Task: estimate the DFT-PBEsol result for Na2AgP (Cmcm) (remark: doubtful).
Answer: average ε$_∞$ 10.75, mean phonon thermal conductivity κ$_{ph}$ at a temperature of 300 K 1.728 W m-1 K-1, average κ$_L$ at 300 K (isotopically pure) 1.730 W m-1 K-1 and directionally averaged long-wavelength refractive index 3.278

Q: What does HLE16 give for chalcopyrite silver aluminium telluride (-0.8% uniaxial strain along [110])?
A: The average ε$_∞$ is 6.197 and the directionally averaged long-wavelength refractive index is 2.489.

Q: What does r²SCAN+D3(BJ)-ATM give for Sr$_2$ZnO$_2$Br$_2$ (C2/m) (-0.5% biaxial strain in the (100) plane)?
A: The average ε$_∞$ is 3.513 and the directionally averaged long-wavelength refractive index is 1.874.

Q: What does DFT-r2SCAN give for Ga2SiSe (I-42d)?
A: The average ε$_∞$ is 11.05 and the directionally averaged long-wavelength refractive index is 3.324.

Task: estimate the r²SCAN+D3(BJ) result for MgZn$_5$Te$_2$Se$_4$ (Cm) (remark: doubtful).
Answer: average ε$_∞$ 6.444 and directionally averaged long-wavelength refractive index 2.539

Q: What does DFT-PBEsol give for Ca$_3$AlGa$_2$Si$_2$NbO$_{14}$ (C2)?
A: The average ε$_∞$ is 3.566 and the directionally averaged long-wavelength refractive index is 1.889.

Task: estimate the DFT-PBEsol result for BaSrPtO$_3$ (C2/m) (remark: doubtful).
Answer: average ε$_∞$ 6.343 and directionally averaged long-wavelength refractive index 2.519

Task: estimate the DFT-PBEsol result for PbSn2ZnSeS3 (Cm) (remark: doubtful).
Answer: average ε$_∞$ 13.72 and directionally averaged long-wavelength refractive index 3.704

Q: What does DFT-r2SCAN give for calcium trisulfide (Aea2) (-1.5% biaxial strain in the (001) plane) (remark: doubtful)?
A: The average ε$_∞$ is 5.578 and the directionally averaged long-wavelength refractive index is 2.362.

Q: What does DFT-r2SCAN give for Rb2AuAs (Cmcm) (on the lattice of Cs2AuAs) (remark: doubtful)?
A: The average ε$_∞$ is 5.945 and the directionally averaged long-wavelength refractive index is 2.438.

Task: estimate the r²SCAN+D3(BJ) result for CdGaAlSTe$_3$ (P1).
Answer: average ε$_∞$ 7.068 and directionally averaged long-wavelength refractive index 2.659

Q: What does DFT (LDA) give for beryllium selenide (P4$_2$/mnm)?
A: The average ε$_∞$ is 5.876, the directionally averaged long-wavelength refractive index is 2.424 and the optical birefringence (extraordinary minus ordinary) is -0.031.
In experiments on BeSe (F-43m), the electronic permittivity is 6.1.